Calculated properties

Q: What does DFT (PBEsol) give for InY2AlN4 (P3m1) (remark: doubtful)?
A: The mean high-frequency relative permittivity is 6.965.

Q: What does DFT (PBE) give for ScP (F-43m)?
A: The mean high-frequency relative permittivity is 8.127, the static refractive index n(0) averaged over directions is 2.851 and the birefringence (n_e − n_o) is 0.000.

Task: estimate the PBE+D3(BJ) result for orthorhombic GePN₃ (Amm2) (remark: doubtful).
Answer: mean high-frequency relative permittivity 4.826 and static refractive index n(0) averaged over directions 2.197

Task: estimate the DFT (PBEsol) result for trigonal Ga₂InP₃ (P3m1) (remark: doubtful).
Answer: mean high-frequency relative permittivity 11.14 and static refractive index n(0) averaged over directions 3.338

Task: estimate the DFT (PBEsol) result for tetragonal AlGa₂ScN₄ (P4̄2m).
Answer: mean high-frequency relative permittivity 6.085, static refractive index n(0) averaged over directions 2.467 and birefringence (n_e − n_o) -0.025

Q: What does PBEsol+D3(BJ) give for Ca3PI3 (Pm-3m) (remark: doubtful)?
A: The mean high-frequency relative permittivity is 5.936 and the static refractive index n(0) averaged over directions is 2.437.

Q: What does DFT (PBE) give for B2 potassium iodide?
A: The mean high-frequency relative permittivity is 3.217, the static refractive index n(0) averaged over directions is 1.794 and the birefringence (n_e − n_o) is 0.000.
In the lab, KI (B1, Fm-3m) shows a refractive index of 1.6666 (at 589 nm). In the lab, KI (NaCl structure, Fm-3m) shows an electronic permittivity of 2.69 (square of refractive index).

Q: What does DFT (PBE) give for In3Al2BN6 (P31m) (remark: doubtful)?
A: The mean high-frequency relative permittivity is 7.300 and the static refractive index n(0) averaged over directions is 2.702.

Q: What does DFT (PBEsol) give for monoclinic InSc₄YN₆ (Cm) (under +3.6% shear between [010] and [001]) (remark: doubtful)?
A: The mean high-frequency relative permittivity is 10.43 and the static refractive index n(0) averaged over directions is 3.229.

Q: What does DFT (PBE) give for rock-salt potassium fluoride?
A: The mean high-frequency relative permittivity is 1.965, the static refractive index n(0) averaged over directions is 1.402 and the birefringence (n_e − n_o) is 0.000.
In the lab, it shows an electronic permittivity of 1.85 (square of refractive index) and a refractive index of 1.361 (at 589 nm).

Task: estimate the DFT (PBE) result for cubic Zn₄TeSe₃ (P4̄3m) (remark: doubtful).
Answer: mean high-frequency relative permittivity 8.122 and static refractive index n(0) averaged over directions 2.850

Task: estimate the DFT (PBE) result for trigonal Zn₂CdTe₃ (P3m1) (+1% strain applied along the [11̄00] axis) (remark: doubtful).
Answer: mean high-frequency relative permittivity 9.198 and static refractive index n(0) averaged over directions 3.033

Task: estimate the DFT (PBEsol) result for tetragonal HgKRbO₂ (I4mm) (+2.4% strain applied along the [001] axis).
Answer: mean high-frequency relative permittivity 3.055 and static refractive index n(0) averaged over directions 1.748

Q: What does RPBE+D4 give for AlN (F-43m)?
A: The mean high-frequency relative permittivity is 4.583, the static refractive index n(0) averaged over directions is 2.141 and the birefringence (n_e − n_o) is 0.000.
Experimentally, AlN (F-43m) has an electronic permittivity of 4.2 (zinc blende). Experimentally, AlN (P63mc) has a refractive index of 2.154 (at 589 nm).

Task: estimate the DFT (PBEsol) result for zinc-blende CdS (F-43m) (remark: doubtful).
Answer: mean high-frequency relative permittivity 6.443 and static refractive index n(0) averaged over directions 2.538
In the lab, it shows an electronic permittivity of 5.27 (zincblende) and a refractive index of 2.5 (hawleyite, at 589 nm).

Task: estimate the DFT (PBEsol) result for cubic Al₄Sb₃As (P4̄3m) (remark: doubtful).
Answer: mean high-frequency relative permittivity 11.66 and static refractive index n(0) averaged over directions 3.415

Q: What does DFT-LDA give for hexagonal MoWS₄ (P6̄m2) ((0001)-plane biaxial strain: +2.25%)?
A: The mean high-frequency relative permittivity is 12.67.

Q: What does DFT (PBEsol) give for trigonal AlGa₂PAs₂ (P3m1) (remark: doubtful)?
A: The mean high-frequency relative permittivity is 11.39 and the static refractive index n(0) averaged over directions is 3.375.

Q: What does DFT (PBE) give for magnesia ((111)-plane biaxial strain: +1.5%)?
A: The mean high-frequency relative permittivity is 3.275, the static refractive index n(0) averaged over directions is 1.810 and the birefringence (n_e − n_o) is -0.009.
Experimentally, unstrained MgO (Fm-3m) has an electronic permittivity of 3 (square of refractive index) and a refractive index of 1.74 (at 589 nm).

Q: What does PBE+D3 give for gallium(III) phosphide?
A: The mean high-frequency relative permittivity is 10.47, the static refractive index n(0) averaged over directions is 3.236 and the birefringence (n_e − n_o) is 0.000.
When it is measured, the electronic permittivity is 9.11 (300 K) and the refractive index is 3.45 (zincblende, 298 K).

Q: What does PBE+D3(BJ) give for monoclinic PtHfS₄ (P2/m) (remark: doubtful)?
A: The mean high-frequency relative permittivity is 12.47 and the static refractive index n(0) averaged over directions is 3.532.

Task: estimate the r2SCAN meta-GGA result for tetragonal PbHfBa₂O₆ (I4/m).
Answer: mean high-frequency relative permittivity 4.747, static refractive index n(0) averaged over directions 2.179 and birefringence (n_e − n_o) 0.020

Task: estimate the DFT (PBEsol) result for β-carborundum.
Answer: mean high-frequency relative permittivity 7.108, static refractive index n(0) averaged over directions 2.666 and birefringence (n_e − n_o) 0.000
When it is measured, the electronic permittivity is 6.52 (3C, index squared extrapolated to zero photon energy, refractive index extrapolation) and the refractive index is 2.64 (β (zincblende)). When SiC (phase not stated) is measured, the size of the birefringence is 0.043 (visible).

Q: What does r2SCAN meta-GGA give for hexagonal ScTlS₂ (P6₃/mmc) (ε_biax = +2% in the (0001) plane, all other strains zero)?
A: The mean high-frequency relative permittivity is 7.903 and the static refractive index n(0) averaged over directions is 2.811.

Q: What does DFT (PBEsol) give for hexagonal titania (P6₂22)?
A: The mean high-frequency relative permittivity is 3.663, the static refractive index n(0) averaged over directions is 1.914 and the birefringence (n_e − n_o) is 0.036.
Experiment gives TiO2 (P42/mnm) an electronic permittivity of 6.34 (average over crystal directions). Experiment gives TiO2 (phase not stated) a refractive index of 2.5 (powder) and a size of the birefringence of 0.287 (single crystal).

Task: estimate the PW91 result for cubic cadmium(II) fluoride.
Answer: mean high-frequency relative permittivity 2.810, static refractive index n(0) averaged over directions 1.676 and birefringence (n_e − n_o) 0.000
When CdF2 (Fm-3m) is measured, the electronic permittivity is 2.4 (fluorite, 80 K) and the refractive index is 1.5726 (at 632.8 nm).

Q: What does DFT-LDA give for tetragonal Al₂AsSb (P4̄m2) (remark: doubtful)?
A: The mean high-frequency relative permittivity is 11.37 and the static refractive index n(0) averaged over directions is 3.372.

Q: What does DFT (PBE) give for HgGa2Te4 (I-4) (remark: doubtful)?
A: The mean high-frequency relative permittivity is 11.62 and the static refractive index n(0) averaged over directions is 3.409.

Task: estimate the DFT (PBE) result for HgZn3S3Se (P3m1) (remark: doubtful).
Answer: mean high-frequency relative permittivity 7.276

Task: estimate the DFT (PBEsol) result for hexagonal Sr₂KAsCl₂ (P6̄m2) (remark: doubtful).
Answer: mean high-frequency relative permittivity 5.364 and static refractive index n(0) averaged over directions 2.316

Task: estimate the PBE+D3(BJ) result for HfS3 (P21/m) (+4.5% biaxial strain in the (001) plane) (remark: doubtful).
Answer: mean high-frequency relative permittivity 7.201 and static refractive index n(0) averaged over directions 2.683

Task: estimate the DFT (PBE) result for orthorhombic ZnCdTe₂ (Pmn2₁) (remark: doubtful).
Answer: mean high-frequency relative permittivity 9.054 and static refractive index n(0) averaged over directions 3.009